First-principles data

Compound  Space group  System  Functional  Remark  Result  lab value
NaBiTi2O6  P4/mmm  -  HSE06  -  theoretical minimum direct band gap 3.834 eV  Na0.5Bi0.5TiO3 (alloy, R3c): optical gap 3.03 eV (ceramic, direct-gap Tauc plot, UV-visible Tauc plot)
CrFe4  C2/m  +3.6% uniaxial strain along [001]  PBEsol  doubtful  d_max from Cr to its first coordination shell 2.506 Å; average transverse strain -0.853 %  -
Ge5C  P3m1  -  MACE-MPA-0 (machine-learned potential)  -  average volume per atom 19.3 Å3/atom  -
SnTiO3  Amm2  pressure: 5 GPa  PBEsol  -  conduction-band effective mass 0.85 m0  -
Ga3PAs2  P3m1  +1.5% biaxial strain in the (0001) plane  GFN1-xTB (tight binding)  -  energy relative to the unstrained structure 3.953 meV atom⁻¹; mean in-plane normal stress in the tension-positive convention 1.782 GPa  -
IrInAs  F-43m  -  PBE+SOC  -  near-Fermi-level density of states (DOS, window half-width ≈ 0.2 eV) 0.521 states/eV per atom; Fermi-surface average of vF 5.278 10⁵ m/s  -
SiGe5N8  Pm  -  r2SCAN  -  shortest Si–neighbor distance in the first coordination shell 1.734 Å; d_max from Si to its first coordination shell 1.779 Å  -
Ag2O  Fm-3m  -  LDA  -  average volume per atom 14.5 Å3/atom  Ag2O (Pn-3m): volume 17.50 Å³/atom (diffraction)
TaNb2VO10  P-4  -  PBEsol  doubtful  directionally averaged hole effective mass (harmonic mean) 1.785 m0  -
Mg3In3Si2  Pm  -  PET-MAD-S 1.6 (machine-learned potential)  -  GH 13.10 GPa; E_VRH 34.92 GPa  -
1T-FeCl2  P-3m1  -  LDA  -  near-Fermi-level density of states (DOS, window half-width ≈ 0.2 eV) 0.820 states/eV per atom; Fermi-surface average of vF 1.398 10⁵ m/s; spin polarization near EF -100 %; largest local spin magnetic moment μ_spin 3.439 μB  FeCl2 (hexagonal, R-3m): ordered moment 4.4 μB (for Fe, neutron diffraction)
TiSi2O6  C2  uniaxial [010] strain of -3.6%, laterally clamped  PBE  doubtful  conduction-band effective mass 7.09 m0  -
La2TiGaS6  Fm-3m  -  PBEsol  -  theoretical electronic band gap 0.00 eV  -
Ta2TiC3  P-3m1  -  PBEsol  doubtful: the average over energy may be far from the value at the Fermi level itself, and can even change the other way  near-Fermi-level density of states (DOS, window half-width ≈ 0.2 eV) 0.323 states/eV per atom  -
Cr3Si-type Nb3Pt  -  -  PBE  -  near-Fermi-level density of states (DOS, window half-width ≈ 0.2 eV) 1.263 states/eV per atom  -
HfTe2  P-3m1  pressure: 2 GPa  PBE+D3(BJ)  -  near-Fermi-level density of states (DOS, window half-width ≈ 0.2 eV) 0.311 states/eV per atom; Fermi-surface average of vF 5.741 10⁵ m/s; intraband plasma frequency ωp (isotropic average) 3.382 eV; Drude plasma frequency for light polarized in the basal plane 3.817 eV; ħω_p,c 2.275 eV; orientation-averaged ρλ product 26.79 10⁻¹⁶ Ω m²  -
CsP4F13  I-4  -  HSE06@PBE  -  theoretical electronic band gap 6.24 eV  -
HfZrSe4  P-3m1  ε_biax = +2.25% in the (0001) plane, all other strains zero  PET-OMat-S+D3(BJ) (machine-learned potential)  without LO-TO splitting  highest optical phonon frequency at Γ 250 1/cm  -
VB3Si  P2_1/c  -  PBE  -  lattice constant a 6.016 Å; b-axis length 5.887 Å; c 5.936 Å; conventional unit-cell parameter β 117.3 °  -
YInGa2O6  R3  -  PBEsol  -  density ρ 6.321 g cm⁻³; mean nearest-neighbor separation 2.001 Å; lattice constant a 5.286 Å; c 14.30 Å; average nearest-neighbor distance at the 6-coordinate Y site 2.268 Å  -
tetragonal BaTiO3  -  uniaxially strained by -2.4% along [110]  PBEsol  without LO-TO splitting  highest optical phonon frequency at Γ 548 1/cm  unstrained BaTiO3 (P4mm): highest zone-centre phonon 515 cm⁻¹ (single crystal, Raman)
SrCaSn  Pnma  -  PBEsol  -  average volume per atom 33.8 Å3/atom  volume 35.12 Å³/atom (diffraction)
YCo4C  P6/mmm  -  PBE  -  lattice constant a 5.001 Å; c 6.675 Å  -
In2Ga2SSe3  P3m1  ε_biax = -3% in the (0001) plane, all other strains zero  MACE-MPA-0+D3(BJ) (machine-learned potential)  -  energy relative to the unstrained structure 16.80 meV atom⁻¹; mean in-plane normal stress in the tension-positive convention -3.535 GPa  -